Calculated properties

[r²SCAN] B20 nickel monosilicide (P213), In substituting for Ni, 1 in every 16 substituted: substitution energy = 4.7 eV
[WC] cubic YIrZn4 (F-43m): calculated largest gap near EF = 0.746 eV, calculated energy separation between the highest filled and lowest empty states = 0.746 eV
[MACE-MPA-0 (machine-learned potential)] In2Al2N3P (Pm), neutral P vacancy (next to 2 Al and 2 In), 32-atom cell, from the pure elements: E_f = 0.9 eV
[MACE-MPA-0 (machine-learned potential)] tetragonal MgZrAg (P4/nmm): single-crystal elastic constant C44 = 47.33 GPa, isotropic Poisson ratio (VRH) = 0.309, aggregate compressional wave velocity VP = 4.211 km/s, polycrystalline transverse sound velocity = 2.214 km/s, Debye temperature ΘD from the average sound velocity = 268.8 K
[r²SCAN] PuH3 (P63/mmc), C substituting for H (9-fold site), 5.56% C (remark: not the ground state): density of states within about 0.4 eV of the Fermi energy = 0.390 states/eV per atom, spin polarization ratio near the Fermi energy = 96.72 %, net spin magnetic moment per cell = 26.99 μ_B, max. atomic spin moment ms = 4.878 μ_B
[HSE12] tetragonal Ba2RhPdGa (P4/nmm): calculated electronic band gap = 0.0 eV
[MACE-MPA-0 (machine-learned potential)] hexagonal Y3NiSn5 (P-62m), (10-10) facet, 13.3 Å slab: specific surface energy = 0.6 J/m2
[r2SCAN+SOC] rhombohedral In8As7Sb (R3), neutral As on the In site (site 1 of 4), 32-atom host supercell: calculated energy separation between the highest filled and lowest empty states = 0.146 eV
[r2SCAN+D3(BJ)] trigonal HfNbPtS6 (P3m1), neutral Pt on the S site (site 6 of 6), 36-atom supercell, referenced to the pure elements: E_f = 2.4 eV
[HSE] Ba2ZrTiO6 (P4mm), Bi substituting for Zr, 1 in 4 (remark: doubtful: a hybrid seldom loses a moment, so this one has probably kept a false state from its start): calculated largest gap near EF = 2.053 eV, calculated energy separation between the highest filled and lowest empty states = 0.000 eV, net spin magnetic moment per cell = 0.000 μ_B, max. atomic spin moment ms = 0.000 μ_B [expt.: undoped Ba2ZrTiO6 (alloy, Pm-3m): band gap = 3.3 eV (diffuse reflectance)]
[HSE06+D3(BJ)] monoclinic bismuth disulfide (C2/m), Te substituting for Bi (site 1 of 2), 1 in every 12 substituted (remark: doubtful: it includes the strain energy of another functional's geometry): substitution energy = 2.2 eV
[rev-vdW-DF2] Ta2Nb2V3C7 (R-3m): density of states within about 0.4 eV of the Fermi energy = 0.468 states/eV per atom
[optPBE-vdW] tetragonal FrK2NbO4 (I-42m), neutral Fr vacancy, 32-atom host supercell: net spin magnetic moment per cell = 1 μ_B, max. atomic spin moment ms = 0.068 μ_B
[r²SCAN] tetragonal CuAl2Se4 (P-42m): density of states within about 0.4 eV of the Fermi energy = 0.514 states/eV per atom
[r²SCAN] Hf3Pt4Si4 (C2/m), As substituting for Si (next to 3 Hf and 6 Pt), 1 in 12: density of states within about 0.4 eV of the Fermi energy = 0.300 states/eV per atom
[r²SCAN] orthorhombic Ge2Si (Cmc21), (110) facet, 11.8 Å thick hydrogen-passivated film: ionization energy = 4.6 eV